IrNiCuAl3 (Cmcm) | SevenNet-0 (machine-learned potential) (remark: without LO-TO splitting) | top zone-centre optical mode 357 cm⁻¹
PbSnS2 (P21/m) | vdW-DF2 | calculated band-gap energy 0.54 eV; vs experiment: PbSnS2 (Pnma): optical gap 1.05 eV
wurtzite boron nitride | DFT (LDA) | CBM effective mass 0.41 m₀
ZnCdTe2 (P-4m2), +2.4% biaxial strain in the (001) plane | DFT-r2SCAN | cell volume per atom 32.1 Å^3/atom
ordered HgSe0.5Te0.5 (P3m1) | DFT-PBE | density ρ 7.437 g/cc | nearest-neighbor distance averaged over all atoms 2.759 Å | lattice constant a 4.573 Å | c 7.493 Å | minimum distance from Hg to any other atom 2.710 Å
RuIr3GeSi3 (R3) | DFT-PBEsol | ΔHf -0.51 eV atom⁻¹
Cd3Se2Te (P3m1), +1% biaxial strain in the (0001) plane | PBEsol+D3(BJ) | cell volume per atom 29.2 Å^3/atom
In3Al3P3Sb2As (Amm2) | DFT-r2SCAN | ΔHf -0.40 eV atom⁻¹
Mn2FeCo3Ni6 (Pmm2), +1.6% biaxial strain in the (001) plane | DFT-r2SCAN | magnetic moment per atom 1.66 μ_B/atom
LuYO3 (P3m1) | DFT-PBEsol | ΔHf -3.67 eV atom⁻¹
Bi2InSbS6 (R3m) | rVV10 | CBM effective mass 0.22 m₀
ordered Cs0.5Rb0.5BiF4 (P2/m), +0.5% biaxial strain in the (010) plane | DFT-PBEsol | calculated direct gap Eg,dir 4.578 eV
CsCl-type AuZn | PBE+D4 | average DOS within approximately ±0.2 eV of the Fermi level 0.235 states/eV per atom | avg. Fermi velocity vF 15.17 10⁵ m/s | GH 24.52 GPa | Young's modulus (Voigt–Reuss–Hill average) 69.42 GPa | C11 144.3 GPa | C12 133.2 GPa; vs experiment: C11 141.8 GPa (single crystal, ultrasonic pulse echo), C12 133.9 GPa (single crystal, experiment)
ZrPtSe4 (P2/m), at 1.5 GPa | PBE+D3(BJ) | lattice constant a 5.778 Å | cell parameter along the b axis 3.741 Å | c 5.959 Å | density ρ 7.777 g/cc | nearest-neighbor distance averaged over all atoms 2.578 Å | shortest Se–neighbor distance in the first coordination shell 2.545 Å
TaNbO5 (P2/m), -1.5% biaxial strain in the (010) plane | DFT-PBEsol | longest center-to-vertex distance in the Ta coordination polyhedron 2.033 Å | relative change in the (010) interplanar spacing 0.466 %
Ag3Cu2NiSn2 (R3m), at 4 GPa | DFT-PBEsol | cell volume per atom 15.4 Å^3/atom
MoCoSi (P-62m), -0.75% uniaxial strain along [11-20] | PET-MAD-S 1.6 (machine-learned potential) | cell volume per atom 12.4 Å^3/atom
Pb2SnZrO6 (Fm-3m) | PBE0@PBE | calculated direct gap Eg,dir 4.353 eV
aluminum nitride, +1% uniaxial strain along [11-20] | PET-MAD-S 1.6 (machine-learned potential) | energy difference ΔE with respect to the unstrained lattice 1.085 meV/atom | σ_uniaxial (tensile > 0) 3.269 GPa
Ti3Hf2C2N3 (I4/mmm) | optB86b-vdW | cell volume per atom 10.7 Å^3/atom
bismuth telluride (R-3m), -0.75% biaxial strain in the (0001) plane | DFT (LDA) | cell volume per atom 32.9 Å^3/atom; vs experiment: unstrained Bi2Te3 (R-3m): volume 33.87 Å³/atom (diffraction)
Ni3Ta2O8 (P-1) | PBE+U | max. atomic spin moment ms 1.800 μB
tridymite-type aluminum phosphate (P63mc), +2.4% biaxial strain in the (0001) plane, other dimensions held | PET-OMAD-S (machine-learned potential) | energy difference ΔE with respect to the unstrained lattice 16.98 meV/atom | half-trace of the in-plane stress tensor (compression negative) 6.108 GPa
TaMoN2 (P-3m1) | MACE-MPA-0 (machine-learned potential) | cell volume per atom 10.5 Å^3/atom